| crystal | space group | case | theory | remark | maximum zone-center phonon frequency (no LO-TO splitting) [1/cm] | experiment |
|---|---|---|---|---|---|---|
| Zn3Cu | I4/mmm | in the Au3Cu lattice | r2SCAN | without LO-TO splitting | 117 | - |
| V5Mo | P-3m1 | under biaxial strain of +2.4% in the (0001) plane, other dimensions fixed | PBEsol | without LO-TO splitting | 266 | - |
| B5N3PAs | Imm2 | shear strain of +0.75% between the [001] and [100] directions | PET-OMAD-S (machine-learned potential) | without LO-TO splitting | 1008 | - |
| VTaNbC3 | P4mm | - | PET-OMat-S (machine-learned potential) | without LO-TO splitting | 711 | - |
| Mo2Cr3Fe | R-3m | - | HSE06 | without LO-TO splitting | 358 | - |
| SrHfPt | P4/nmm | - | HSE12s | without LO-TO splitting | 160 | - |
| ZrTiTe4 | P2/m | +2.4% biaxial strain in the (100) plane, other dimensions held | rVV10 | without LO-TO splitting | 216 | - |
| SrGaAs | P3m1 | - | PBEsol | without LO-TO splitting | 190 | - |
| ZnBiI | Cmcm | -1.6% uniaxial strain along [001] | MACE-MPA-0+D3(BJ) (machine-learned potential) | without LO-TO splitting | 169 | - |
| MgZr6Al | P4/mmm | - | HSE06 | without LO-TO splitting | 261 | - |
| ordered PbBeS0.5Se1.5 | P3m1 | - | r2SCAN | without LO-TO splitting | 448 | - |
| ScPt2Sn | I4/mmm | - | PET-OMAD-S (machine-learned potential) | without LO-TO splitting | 209 | - |
| NbRhZn | I4mm | - | PBEsol | without LO-TO splitting | 241 | - |
| ordered GeS0.25Se0.5Te0.25 | C2/m | - | PBEsol | without LO-TO splitting | 184 | - |
| zinc-blende CdTe | - | ε_[110] = -0.8%, uniaxial | HSE06 | without LO-TO splitting | 137 | unstrained CdTe (F-43m): highest zone-centre phonon = 141 cm⁻¹ (Raman scattering) |
| Y2HfIn3 | P4/mmm | - | PBEsol | without LO-TO splitting | 165 | - |